Simulation summary

Sn₅S₈Se₂ (space group P3̄m1), 10% unlike-species pairs, P3̄m1 ordering by MACE-MPA-0+D3(BJ) (machine-learned potential) -> mean atomic volume 22.9 Å^3/atom
InBN₂ (space group P3m1) by AM05 -> mean atomic volume 10.5 Å^3/atom
rutile (TiO₂), under uniaxial strain of +2% in the [100] direction by PBE -> mean atomic volume 10.7 Å^3/atom; vs measured: unstrained TiO2 (P42/mnm): volume 10.38 Å³/atom (diffraction)
cubic CaHfO₃ by r²SCAN -> mean atomic volume 13.6 Å^3/atom
Pb₃SnS₄ (space group P4/mmm) by LAK -> mean atomic volume 27.7 Å^3/atom
TaWSSe₃ (space group P3m1) by r2SCAN+rVV10 -> mean atomic volume 20.8 Å^3/atom
LaAs (space group P6₃/mmc), initial structure: NiAs type by RPBE -> mean atomic volume 31.5 Å^3/atom; vs measured: LaAs (Fm-3m): volume 29.09 Å³/atom (diffraction)
beta-HgS by SevenNet-0 (machine-learned potential) -> mean atomic volume 27.1 Å^3/atom; vs measured: volume 25.05 Å³/atom (diffraction)
CdZnIn₄O₈ (space group F4̄3m), ε_biax = +2% in the (110) plane by MACE-MPA-0 (machine-learned potential) -> mean atomic volume 14.2 Å^3/atom
stannite Cu₂ZnGeTe₄, ε_biax = +0.8% in the (001) plane by PET-OMat-S (machine-learned potential) -> mean atomic volume 28.2 Å^3/atom
In3Sn2 (space group Fmmm), +0.8% biaxial strain in the (001) plane by LDA -> mean atomic volume 25.7 Å^3/atom
CdCl2-type NiCl₂ (space group R3̄m) by LDA -> mean atomic volume 18.1 Å^3/atom; vs measured: volume 20.31 Å³/atom (diffraction)
Fe (space group Fm3̄m) by RPBE (remark: doubtful) -> mean atomic volume 10.4 Å^3/atom; vs measured: volume 11.58 Å³/atom (diffraction)
WSi₂ (space group P6/mmm) by LDA -> mean atomic volume 13.5 Å^3/atom; vs measured: WSi2 (I4/mmm): volume 13.48 Å³/atom (diffraction)
BiGaSb₂Te₆ (space group R3m) by rev-vdW-DF2 -> mean atomic volume 31.7 Å^3/atom
Nb2AlC MAX phase (space group P63/mmc) by r²SCAN -> mean atomic volume 14.5 Å^3/atom
2H-AlP by GFN1-xTB (tight binding) -> mean atomic volume 21.5 Å^3/atom
rutile-type MnF₂ by PET-OMat-S (machine-learned potential) -> mean atomic volume 13.8 Å^3/atom; vs measured: volume 13.10 Å³/atom (diffraction)
zinc-blende SiGe by AM05 -> mean atomic volume 21.5 Å^3/atom
Cd₂SSe (space group P4̄m2) by RPBE+D3 -> mean atomic volume 27.1 Å^3/atom
PdNi (space group R3̄m), under uniaxial strain of -1.5% in the [112̄0] direction by SevenNet-l3i5 (machine-learned potential) -> mean atomic volume 13.4 Å^3/atom
LiTe₂O₆ (space group Fd3̄m) by SevenNet-0 (machine-learned potential) -> mean atomic volume 15.7 Å^3/atom
Ga2AlSb3 (space group I-4m2) by SevenNet-l3i5 (machine-learned potential) -> mean atomic volume 29.7 Å^3/atom
ScZr₂C₃ (space group I4/mmm), ε_biax = +3% in the (110) plane by CHGNet 0.3.0 (machine-learned potential) -> mean atomic volume 13.5 Å^3/atom